When In at the Ga position (InGa) (site 3 of 4) in Ga<sub>3</sub>PSb<sub>2</sub> (R3, No. 146) (1 of 24 replaced) is calculated with HSE06, the substitution energy is 0.43 eV.
When VReMoO<sub>8</sub> (P3m1, No. 156) is calculated with rev-vdW-DF2, the formation energy is -2.00 eV per atom.
When WReSn (I4/mmm) is calculated with r2SCAN, the calculated band gap is 0.00 eV.
When Ni<sub>5</sub>Al (Cmmm, No. 65) is calculated with AM05, the density of states within about 0.4 eV of the Fermi level is 1.291 states/eV per atom, the spin polarisation near the Fermi level is -23.02 % and the largest spin moment on one atom is 0.246 μB.
We ran PBEsol on Zr substituting for Ti (6-fold site) in Ti2Co (Fd-3m) (1 in 16) and found that its substitution energy is 0.46 eV.
We ran PBEsol on KBiS<sub>2</sub> (potassium bismuth sulfide) (P-3m1, No. 164) and found that its calculated widest gap near the Fermi level is 1.179 eV and its calculated gap between filled and empty levels is 1.179 eV. Experiment gives KBiS2 (R-3m) a band gap of 1.55 eV (powder, diffuse reflectance).
We ran r2SCAN on a neutral O vacancy defect (VO) (site 2 of 3) in Sr<sub>3</sub>CaFe<sub>4</sub>O<sub>12</sub> (P4/mmm, No. 123) (40-atom cell, μ<sub>i</sub> = μ<sub>i</sub>(pure element)) and found that its formation energy is 1.77 eV.
We ran SevenNet-l3i5 (machine-learned potential) on Ta4Hf3VC6 (P1) and found that its transverse speed of sound in a polycrystal is 2.846 km/s and its elastic Debye temperature is 403.6 K.
When GdSi (gadolinium monosilicide) (Pnma, No. 62) is calculated with SevenNet-l3i5 (machine-learned potential), the volume is 22.3 Å³ per atom. As measured, GdSi (Pnma) has a volume of 22.12 Å³/atom (diffraction).
When Sr<sub>2</sub>Ca<sub>2</sub>Bi<sub>2</sub>S (I4/mmm, No. 139) is calculated with r2SCAN, the volume is 34.0 Å³ per atom.
When Mo at the Ta position (MoTa) (site 2 of 2) in Ti<sub>3</sub>Ta<sub>2</sub>NbRu<sub>6</sub> (P4mm, No. 99) (1 of 4 replaced) is calculated with SCAN (remark: doubtful: it includes the strain energy of another functional's geometry), the substitution energy is 1.35 eV.
When the (100) facet of Co<sub>3</sub>Ni (Pmmn, No. 59) (film thickness 6.0 Å) is calculated with HSE06 (remark: doubtful: the cells may be in different spin or electronic states, so their differences needn't come from the stated change), the density of states within about 0.2 eV of the Fermi level is 0.277 states/eV per atom, the spin polarisation near the Fermi level is -24.03 % and the largest spin moment on one atom is 2.132 μB.